Simulation summary

1. BaSn2S5 (space group Pccn): BLYP a-axis length 6.884 Å, b-axis lattice constant 11.088 Å, unit-cell edge length c 12.180 Å; vs experiment: a = 6.674, b = 10.607, c = 11.394 Å (293 K, diffraction, on the paper's own axes)
2. jamesonite (Pb4FeSb6S14): r2SCAN cohesive energy E_coh 3.34 eV/atom
3. bixbyite Lu2O3: r²SCAN+D4 calculated lowest direct bandgap 4.11 eV; vs experiment: band gap 5.5 eV
4. LiSrBO3 (space group P21/c): SCAN a-axis length 6.461 Å, b-axis lattice constant 6.674 Å, unit-cell edge length c 7.672 Å, β 122.79 °; vs experiment: a = 6.476, b = 6.684 Å (diffraction, on the paper's own axes)
5. layered LiVO2 (space group R-3m): RPBE longitudinal elastic wave velocity 7.23 km s⁻¹, transverse acoustic velocity 4.18 km s⁻¹, Debye temperature θD 652 K
6. orthorhombic InVO4: r²SCAN0 C33 163 GPa, C44 54.0 GPa, C66 39.9 GPa
7. Tl3AsS4 (space group Pnma): r²SCAN0 calculated band gap Eg 3.4 eV; vs experiment: band gap 1.8 eV
8. Sm2Ti2O5S2 (space group I4/mmm, no. 139): PBE+D3 ΔEf -2.9 eV/atom